DFT results

| Crystal | Symmetry | System | experiment | Functional | Remark | Result |
|---|---|---|---|---|---|---|
| SbH3 | Ama2 | - | - | vdW-DF-cx | - | volume 18.4 Å³ per atom |
| Zr8FeCoZn2 | I4/mmm | - | - | HSE | doubtful | heat of formation -0.16 eV atom⁻¹ |
| BaGe2 | P6/mmm | - | BaGe2 (I41/amd): volume = 27.76 Å³/atom (diffraction) | GGA-PBEsol | - | volume 27.4 Å³ per atom |
| Co6Cu | C2/m | - | - | SOGGA11 | doubtful: it includes the strain energy of another functional's geometry | heat of formation 0.09 eV atom⁻¹ |
| VTa2Se4 | C2/m | - | - | PET-OMat-S (machine-learned potential) | - | G_VRH 51.02 GPa; Young's modulus E in the Hill approximation 126.3 GPa; polycrystalline Poisson's ratio ν (Hill average) 0.238; polycrystalline longitudinal sound velocity 4.101 km/s; polycrystalline transverse sound velocity 2.405 km/s; Debye temperature from elastic constants 294.4 K |
| Cs3AuGe4 | Pmmn | under biaxial strain of +2.4% in the (001) plane | - | r²SCAN | - | distance from germanium to the furthest atom in its first coordination sphere 2.740 Å; (001) out-of-plane strain -0.554 % |
| InYAl2N4 | P3m1 | - | - | LDA | doubtful: it includes the strain energy of another functional's geometry | heat of formation -1.21 eV atom⁻¹ |
| PbHfN2O8 | P-3 | - | - | MACE-MPA-0 (machine-learned potential) | - | G_VRH 33.18 GPa; Young's modulus E in the Hill approximation 84.59 GPa; elastic constant C11 123.6 GPa; elastic constant C12 33.19 GPa; elastic constant C13 39.59 GPa; elastic constant C33 94.20 GPa |
| ZnSiSbAs | I212121 | - | - | PET-MAD-S 1.6 (machine-learned potential) | - | volume 24.4 Å³ per atom |
| Zr2AuZn3 | R-3m | - | - | PET-OMat-S (machine-learned potential) | - | lowest optical phonon frequency at Γ (imaginary shown as negative) 54.22 cm-1 |
| WMoAs2Br2 | P3m1 | - | - | PBEsol+DMFT | - | long-time d-shell moment in the paramagnet (maximum over sites) 0.033 μB; largest instantaneous d-shell moment m_inst 1.718 μB |
| InB2NAs2 | P3m1 | - | - | PET-OMat-S (machine-learned potential) | without LO-TO splitting | highest-frequency Γ mode without LO–TO splitting 937 cm-1 |